DFT results

MACE-MPA-0 (machine-learned potential) gives In3PbBi in P21/m (remark: doubtful; without LO-TO splitting) a highest optical phonon frequency at Γ of 87 cm^-1.

PBEsol predicts that cubic BaFeO3 in Pm-3m, cubic (+1.2% uniaxial strain along [001]) has a magnetic moment of 0.70 μB per atom. As measured, unstrained BaFeO3 (cubic perovskite, Pm-3m) has a saturation moment per atom of 0.7 μB (powder, in a saturating field, magnetisation).

r²SCAN predicts that HgSbTe2 in Amm2, orthorhombic has an enthalpy of formation of -0.02 eV/atom.

AM05 predicts that Zr2GeC MAX phase has a DOS within ~0.2 eV of EF of 0.347 states/eV per atom.

PBEsol predicts that Ga5ScN6 in Pmm2, orthorhombic has a minimum optical phonon frequency ω_min at the Γ point (imaginary modes negative) of 93.74 cm^-1, a relative permittivity εr (electronic contribution, averaged over directions) of 6.199 and an isotropically averaged refractive index n(λ → ∞) of 2.490.

PET-MAD-S 1.6+D3(BJ) (machine-learned potential) predicts that AsAt3 in R-3, rhombohedral has an enthalpy of formation of -0.31 eV/atom.

BEEF-vdW gives VRu in Imma a DOS within ~0.2 eV of EF of 0.946 states/eV per atom and a ⟨vF⟩ of 3.510 10⁵ m/s.

PET-OMat-S (machine-learned potential) gives Zr3Ti2Si3 in Cmcm (remark: without LO-TO splitting) a highest optical phonon frequency at Γ of 452 cm^-1.

mBEEF predicts that SrPd2AsP3 in Imm2, orthorhombic (-0.8% biaxial strain in the (010) plane) has a DOS within ~0.2 eV of EF of 0.173 states/eV per atom, a strain energy of 1.506 meV per atom and an average in-plane stress (σxx + σyy)/2 (tensile > 0) of -1.511 GPa.

GFN1-xTB (tight binding) predicts that SnGeSi4N8 in Pm, monoclinic has a minimum optical phonon frequency ω_min at the Γ point (imaginary modes negative) of 82.21 cm^-1.

r²SCAN gives Ag2SiS3 in P21/c a minimum first-shell distance around Si of 2.092 Å and a distance from Si to its farthest first-shell neighbor of 2.178 Å.

MACE-MPA-0 (machine-learned potential) predicts that Li2SOH2 in P1 (P1 order with 58% unlike pairs) has an enthalpy of formation of -1.19 eV/atom.

WC gives CaSn2S3 in P-3m1, trigonal (remark: without LO-TO splitting) a highest optical phonon frequency at Γ of 259 cm^-1.

PBEsol gives Ga3AlN2P2 in Pm a V/N of 15.2 Å^3/atom.

PBEsol gives MoAl5 in P321, trigonal a V/N of 15.2 Å^3/atom. In the lab, MoAl5 (P321) shows a volume of 15.45 Å³/atom (diffraction).

PBEsol gives Fe2Sb3 in R-3c (+1.5% biaxial strain in the (0001) plane, other dimensions held) a DOS within ~0.2 eV of EF of 0.768 states/eV per atom, a spin polarization around the Fermi energy of -26.31 %, a largest single-site spin moment (m_max) of 0.606 Bohr magnetons, a spin-orbit-induced magnetic anisotropy energy (positive for an easy axis) of 0.036 meV per atom, a Ku of 0.297 MJ/m³ and an orbital contribution to the magnetic moment of the most magnetic element of 0.034 Bohr magnetons.

AM05 predicts that Mg5RhAg in P4/mmm has a V/N of 19.7 Å^3/atom.

PBEsol predicts that IrNi12Ga3 in P4/mmm, tetragonal has a V/N of 11.1 Å^3/atom.

PBEsol gives LaCuF6 in R-3m, rhombohedral a unit cell dimension a of 6.984 Å, a lattice constant c of 6.727 Å, a mass density of 5.548 g cm⁻³ and an average distance from each atom to its closest neighbor of 1.973 Å.

PBEsol gives Sr3Hf2S7 in I4/mmm, tetragonal (on the lattice of Ba3Hf2S7) a me* of 0.23 m_0.

HSE06+D3 predicts that C4H10Cl2N10Zn in C2/c (+2.4% biaxial strain in the (001) plane) (remark: doubtful) has a directional harmonic mean hole mass ⟨1/mh*⟩⁻¹ of 8.195 m_0.

PET-MAD-S 1.6 (machine-learned potential) gives LiMgIr4Sn4 in Pmm2 (+1.5% biaxial strain in the (001) plane) a V/N of 18.7 Å^3/atom.

PBEsol predicts that MgCdS2 in P-4m2, tetragonal has a me* of 0.20 m_0.

PBEsol predicts that FeMn2TiO6 in R3, rhombohedral has a Debye temperature from elastic constants of 550.6 K.

MACE-MPA-0 (machine-learned potential) predicts that Mo3Rh4Co in Cmm2, orthorhombic has an enthalpy of formation of -0.04 eV/atom.

PET-OMat-S (machine-learned potential) gives PbCdTe2 in P4/mmm, tetragonal a V/N of 29.9 Å^3/atom.

r²SCAN gives Cr3Si-type Mo3Si (+3% biaxial strain in the (001) plane, other dimensions held) a computed E_gap of 0.00 eV. In the lab, unstrained Mo3Si (Pm-3n) shows a band gap of 0 eV (a metal, no gap).

SevenNet-l3i5 (machine-learned potential) predicts that Ni2CuAl5 in Imm2 has a bulk modulus of 118 GPa.

GW (G₀W₀@HSE06) gives BaGe2O3 in C2/c, monoclinic (at 2 GPa) a computed direct band gap of 3.416 eV and a median optical excitation energy of 7.759 eV.

r²SCAN predicts that Sc2O3 in Pbca (+1.2% biaxial strain in the (100) plane) has a me* of 2.52 m_0.

r²SCAN predicts that Ga3Al3P4N2 in P3m1 has a directional harmonic mean hole mass ⟨1/mh*⟩⁻¹ of 0.316 m_0, a shear modulus (VRH average) of 60.24 GPa, a Young's modulus E in the Hill approximation of 152.4 GPa, an elastic tensor component C11 of 188.9 GPa and an elastic tensor component C12 of 67.21 GPa.

r2SCAN+D3(BJ) gives TaI3Br in C2/m, monoclinic an average distance from the I site to the atoms in its nearest-neighbour shell of 2.805 Å.